- TlSb (thallium antimonide) [Fm$\bar{3}$m]: GGA-PBE magnetic moment per atom 0.00 μ_B/atom
- CsAgBr2 [Cmcm]: optB86b-vdW magnetic moment per atom 0.00 μ_B/atom
- BiSb (bismuth antimonide) [R$\bar{3}$m]: r2SCAN+rVV10 average volume per atom 33.2 A^3/atom
- La4As3 [I-43d]: GGA-PBEsol PBEsol orientation-averaged coefficient of linear thermal expansion α at 300 K in the full quasiharmonic approximation 11.9 10⁻⁶/K, fraction of the positive thermal expansion canceled by negative-Grüneisen modes at 300 K (PBEsol) 0.0 %, mismatch of mean α$_L$(300–1000 K) with 8 × 10⁻⁶ K⁻¹ (DFT-PBEsol) 3.8 10⁻⁶/K
- GeHoPd$_5$ [P4/mmm]: PBEsol, quasi-harmonic to first order orientationally averaged linear TEC α at T = 300 K (GGA-PBEsol) 10.4 10⁻⁶/K, average α$_L$ (PBEsol, 300–1000 K) 10.8 10⁻⁶/K, thermodynamic Gruneisen parameter γ$_{th}$ from PBEsol at T = 300 K 2.00, α$_V$ B$_T$ (300 K, PBEsol) 4.89 MPa/K
- AlSbO$_4$ (aluminum antimonate) [P2$_1$2$_1$2]: HSE06 hybrid DFT computed lowest direct bandgap 4.08 eV, density ρ 5.89 g/cm^3
- LuO$_4$Sb [C2/c]: r2SCAN meta-GGA E$_f$ -2.56 eV per atom
- Cl$_2$LuO$_2$Y [P4mm]: r2SCAN meta-GGA magnetic moment per atom 0.00 μ_B/atom
- CsLuS$_2$ [R$\bar{3}$m]: r2SCAN meta-GGA optical permittivity ε$_{opt}$ 4.70, wavenumber of the softest optical phonon 56 cm^-1, maximum phonon frequency ω$_{max}$ 291 cm^-1
- AlCsO$_6$Si$_2$ [C222$_1$]: r2SCAN meta-GGA density ρ 3.15 g/cm^3, cohesive energy 6.09 eV per atom [experimental value: AlCsO6Si2 (pollucite, Ia-3d): density 2.9 g/cm³]
- Rb3AuPb4H2 [Cm]: r2SCAN+rVV10 average volume per atom 32.8 A^3/atom
- Cs2AgCuO2 [C2/m]: DD-r2SCANH with spin-orbit coupling excess of the smallest direct bandgap over the fundamental bandgap at the DD-r2SCANH level 0.08 eV
- ScTaNi2Si2 [Pmn21]: r2SCAN meta-GGA average volume per atom 13.8 A^3/atom
- YbZn5 [P6/mmm]: GGA-PBEsol E$_f$ -0.26 eV per atom
- K2PtC2 [P-3m1]: r2SCAN meta-GGA computed E$_{gap}$ 1.08 eV
- BaIn2Te4 [Cccm], temperature: 300: Boltzmann equation in PET-MAD, on a structure that the potential relaxed and DFT didn't isotropic average of the lattice thermal conductivity κ$_l$ at 300 K from MLP-based BTE calculations 1.21 W/(m K), lattice contribution to the thermal conductivity at 300 K, maximum over all directions (Boltzmann transport, machine-learnt potential) 1.62 W/(m K), lattice thermal conductivity along the least conductive direction at 300 K (BTE, machine-learned potential) 1.01 W/(m K), anisotropy factor κ$_{lat}$(max)/κ$_{lat}$(min) at T = 300 K from the BTE with MLIP force constants 1.60, direction-averaged LTC in the isotopically pure limit at 300 K (MLP-based phonon BTE) 1.22 W/(m K), average phonon linewidth as a percentage of frequency at 300 K from a BTE calculation with a machine learning potential (MLP) 1.9 %
- B$_4$BeNi$_4$ [C2/m]: PBEsol, Reuss's bound at 300 K Reuss lower bound on the bulk modulus at T = 300 K from GGA-PBEsol 245.1 GPa
- PbS (lead sulfide) [P4/m]: r2SCAN meta-GGA density ρ 6.79 g/cm^3, cohesive energy 3.48 eV per atom [experimental value: PbS (Fm-3m): cohesive energy 574.2 kJ/mol (298 K); PbS (phase not stated): density 7500 kg/m³ (cubic)]
- Ac$_2$O$_2$Te [I4/mmm], temperature: 300, carriers: holes, doping: 19: AMSET in r2SCAN with spin-orbit coupling μ$_h$ (AMSET, 300 K) 18 cm² V⁻¹ s⁻¹, p-type Seebeck coefficient S (10¹⁹ cm⁻³, 300 K, AMSET) 265 μV/K, AMSET power factor S²σ at optimal hole doping at 300 K 7.9 μW/(cm K²)
- CHPO [Pmn21]: the Bethe-Salpeter equation (on r2SCAN's bands) BSE binding energy of the lowest singlet exciton 0.581 eV, E(first bright exciton) − E(S$_1$) 22 meV, total oscillator strength of the first bright excitonic transition 0.30 per nm³, oscillator strength f of the lowest-energy bright exciton, maximized over light polarization 0.9 per nm³, energy of the lowest singlet exciton relative to the lowest triplet 41.4 meV
- LiTlS2 [I4/mcm]: r2SCAN meta-GGA E$_f$ -0.54 eV per atom
- CoB [Pnma]: r2SCAN meta-GGA average volume per atom 7.5 A^3/atom [experimental value: volume 7.86 Å³/atom (diffraction)]
- B$_2$ILiN$_2$ [Imm2]: rev-vdW-DF2 E$_f$ -1.28 eV per atom
- BrF$_5$Ge [C2/c]: r2SCAN+rVV10 density ρ 3.68 g/cm^3, energy above the convex hull of competing phases 58 meV/atom, cohesive energy 3.39 eV per atom